Relaxed structures from a DFT study of Mg on Ga's site in ZnInGaO4 (R3m)

They can include metastable forms and reference structures, such as a clean host or a free molecule. Learned potentials proposed many of the starting structures, and made any amorphous part.

A periodic cell (Ga8In9MgO36Zn9, charge +1, net moment 2 μB), relaxed in DD-RSH-CAM with forces of up to 0.14 eV/Å left:
63
Lattice="-4.966 -8.6013 0 4.966 -8.6013 0 -1.6553 -4.7785 8.5883" pbc="T T T"
Zn -4.954 -8.608 0.022
Zn 1.652 -8.589 0.016
Zn -3.293 -5.877 0.02
Zn -0.01 -5.728 0.026
Zn 3.298 -5.736 0.017
Zn -1.523 -2.81 0.017
O 1.642 -12.415 0.21
O -0.021 -15.305 0.554
O -1.681 -12.431 0.552
O -3.297 -9.565 0.576
O -0.006 -9.531 0.551
O 3.312 -9.532 0.553
O -1.627 -6.724 0.574
O 1.648 -6.685 0.572
O 0.043 -3.83 0.575
O 1.663 -14.356 2.41
O 0.001 -11.468 2.421
O 3.331 -11.465 2.411
O 0.004 -17.204 2.528
Ga 0.018 -15.288 2.536
O -1.641 -14.33 2.523
Ga -1.634 -12.414 2.528
Ga -3.302 -9.561 2.538
Ga 0.002 -9.579 2.527
Ga 3.317 -9.574 2.536
O 1.658 -8.615 2.523
Ga -1.664 -6.698 2.538
Ga 1.658 -6.69 2.526
O -0.007 -5.729 2.525
Ga 0.003 -3.81 2.538
Mg 1.659 -12.428 2.592
O -3.295 -11.473 2.559
O -1.643 -8.612 2.558
O -1.649 -18.198 4.498
O -3.306 -15.293 4.463
O 0.037 -15.277 4.498
O 1.759 -12.484 4.549
O -5.002 -12.402 4.496
O -1.601 -12.398 4.498
O -3.318 -9.552 4.494
O 0.005 -9.614 4.497
O -1.69 -6.67 4.495
In -0.008 -17.198 5.53
In -1.654 -14.333 5.501
In -3.315 -11.467 5.523
In -1.657 -8.597 5.523
In 1.656 -8.602 5.501
In 0.004 -5.735 5.512
In 1.658 -14.409 5.671
In -0.094 -11.411 5.693
In 3.376 -11.43 5.676
O -1.673 -16.234 6.566
O -3.306 -13.382 6.561
O 0.014 -13.348 6.586
O -4.935 -10.489 6.632
O -1.72 -10.474 6.626
O 1.637 -10.536 6.589
O -3.314 -7.682 6.629
O 0.006 -7.645 6.561
O -1.647 -4.782 6.608
Zn -1.793 -16.167 8.54
Zn -3.31 -13.381 8.556
Zn 0.001 -7.645 8.556
